{"formula": "rutile germanium dioxide", "xc": "r²SCAN", "shear modulus G [GPa]": 149, "Young's modulus [GPa]": 373, "experimental value": "shear modulus 150 GPa (tetragonal, isotropic average), Young's modulus 378 GPa (tetragonal)"}
{"formula": "Li5Ti3S8", "sg": "R-3m", "xc": "r²SCAN", "shear modulus G [GPa]": 41.4, "Young's modulus [GPa]": 101}
{"formula": "lanthanum bismuthide", "sg": "Fm-3m", "xc": "r²SCAN+rVV10", "shear modulus G [GPa]": 31, "Young's modulus [GPa]": 77.7}
{"formula": "Th4CS3", "sg": "Cmmm", "xc": "r²SCAN", "shear modulus G [GPa]": 57, "Young's modulus [GPa]": 149}
{"formula": "PdNiGe2", "sg": "P21/m", "xc": "r²SCAN", "shear modulus G [GPa]": 56, "Young's modulus [GPa]": 149}
{"formula": "chalcopyrite magnesium silicon phosphide", "xc": "r²SCAN", "shear modulus G [GPa]": 38, "Young's modulus [GPa]": 98}
{"formula": "Nb6Mg3O11", "sg": "P-3m1", "xc": "r²SCAN", "shear modulus G [GPa]": 95, "Young's modulus [GPa]": 246}
{"formula": "TiZr5N6", "sg": "C2/m", "xc": "r²SCAN", "shear modulus G [GPa]": 156, "Young's modulus [GPa]": 391}
{"formula": "SiPN3", "sg": "P21", "xc": "r²SCAN", "shear modulus G [GPa]": 117, "Young's modulus [GPa]": 277}
{"formula": "Ga4NbO8", "sg": "C2/m", "xc": "r²SCAN", "shear modulus G [GPa]": 74, "Young's modulus [GPa]": 192}
{"formula": "Fe3Ge2", "sg": "R-3m", "xc": "r²SCAN", "shear modulus G [GPa]": 66, "Young's modulus [GPa]": 168}
{"formula": "yttrium sulfide", "sg": "C2/m", "xc": "r²SCAN", "shear modulus G [GPa]": 34, "Young's modulus [GPa]": 84}
{"formula": "AlSc2", "sg": "P63/mmc", "xc": "r²SCAN", "shear modulus G [GPa]": 51, "Young's modulus [GPa]": 125}
{"formula": "In5Pt11", "sg": "P2/m", "xc": "r²SCAN", "shear modulus G [GPa]": 65, "Young's modulus [GPa]": 176}
{"formula": "Fe4Mn8Y", "sg": "Cm", "xc": "r²SCAN", "shear modulus G [GPa]": 65, "Young's modulus [GPa]": 154}
{"formula": "ScCu2P2", "sg": "P-3m1", "xc": "r²SCAN", "shear modulus G [GPa]": 50, "Young's modulus [GPa]": 132}
{"formula": "In3CuP2Te2", "sg": "P-4m2", "xc": "r²SCAN", "shear modulus G [GPa]": 27, "Young's modulus [GPa]": 70}
{"formula": "BaSiN2", "sg": "Cmce", "xc": "r²SCAN", "shear modulus G [GPa]": 41, "Young's modulus [GPa]": 108}
{"formula": "IrZnF6", "sg": "R-3", "xc": "r²SCAN", "shear modulus G [GPa]": 24, "Young's modulus [GPa]": 60}
{"formula": "ordered Sr0.8Ca0.2Cl2", "sg": "Immm", "xc": "r²SCAN+rVV10", "shear modulus G [GPa]": 15, "Young's modulus [GPa]": 40}
{"formula": "Ba3InB3O9", "sg": "R-3", "xc": "r²SCAN", "shear modulus G [GPa]": 41, "Young's modulus [GPa]": 106}
{"formula": "PdCa2Si", "sg": "P21/m", "xc": "r²SCAN", "shear modulus G [GPa]": 20, "Young's modulus [GPa]": 52}
{"formula": "NiAg3F6", "sg": "P21/c", "xc": "r²SCAN+U", "shear modulus G [GPa]": 15, "Young's modulus [GPa]": 43}
{"formula": "Ti3GeC2 MAX phase", "xc": "r²SCAN", "shear modulus G [GPa]": 137, "Young's modulus [GPa]": 331, "experimental value": "shear modulus 142 GPa, Young's modulus 340 GPa (300 K, ultrasonic pulse echo)"}